{"formula": "SrTaO3", "sg": "No. 140", "case": "ε_[110] = +1.5%, uniaxial", "xc": "SevenNet-l3i5 (machine-learned potential)", "energy relative to the unstrained cell [meV/atom]": 2.464, "uniaxial stress, positive in tension [GPa]": 3.907}
{"formula": "NpBr3", "sg": "P63/m", "xc": "N12", "magnetic moment [μB/atom]": 1.00}
{"formula": "Ge2Al2S5", "sg": "P-3m1", "xc": "r2SCAN+rVV10", "density of states within about 0.2 eV of the Fermi level [states/eV per atom]": 0.051}
{"formula": "tetradymite-type Sb2SeTe2", "xc": "LDA", "bulk modulus [GPa]": 42, "expt.": "bulk modulus 44 GPa (powder, high-pressure X-ray diffraction)"}
{"formula": "PbS2", "sg": "P21/c", "xc": "r2SCAN+rVV10", "mean distance from the Pb site to its 4 nearest neighbours [Å]": 2.892}
{"formula": "K2Au2ZrTe4", "sg": "C2", "xc": "HSE06", "calculated band gap [eV]": 0.87}
{"formula": "CuFeBr2I2", "sg": "No. 1", "case": "(010)-plane biaxial strain: -2%", "xc": "PET-OMat-S (machine-learned potential)", "energy relative to the unstrained cell [meV/atom]": 1.572, "mean in-plane stress, positive in tension [GPa]": -0.357}
{"formula": "Zr2HfS2Se4", "sg": "No. 156", "xc": "rVV10", "volume [Å³/atom]": 24.9}